Simulation summary

| formula | space group | case | method | result | expt. |
|---|---|---|---|---|---|
| Co2Pd | P-3m1 | - | PBE | density of states within about 0.2 eV of the Fermi energy 0.898 states/eV per atom; ⟨v_F⟩ 3.631 10⁵ m/s; spin polarization ratio near the Fermi energy -62.64 %; largest atomic spin magnetic moment 1.803 μB | - |
| Nd2NiO4 | I4/mmm | +1% biaxial strain parallel to (110) | PBEsol | density of states within about 0.2 eV of the Fermi energy 1.862 states/eV per atom; spin polarization ratio near the Fermi energy 90.64 %; largest atomic spin magnetic moment 2.679 μB; E_strain 3.068 meV per atom; mean in-plane stress σ_∥ (positive = tensile) 3.093 GPa | unstrained Nd2NiO4 (low-temperature tetragonal (LTT) Ruddlesden-Popper, P42/ncm): ordered moment 3.2 μB (powder, for Nd, 1.5 K, earlier experiment) |
| Ni3Fe2S2 | R-3m | - | PBEsol | density of states within about 0.2 eV of the Fermi energy 1.084 states/eV per atom; spin polarization ratio near the Fermi energy -66.88 %; largest atomic spin magnetic moment 3.174 μB | - |
| LiAg7 | Fm-3m | at the lattice parameters of LiPd7 | PBEsol | density of states within about 0.2 eV of the Fermi energy 0.276 states/eV per atom; G_H 61.92 GPa; isotropic Young's modulus in the Voigt–Reuss–Hill (VRH) scheme 169.2 GPa; second-order elastic constant C11 250.6 GPa; second-order elastic constant C12 191.1 GPa; second-order elastic constant C44 100.7 GPa | - |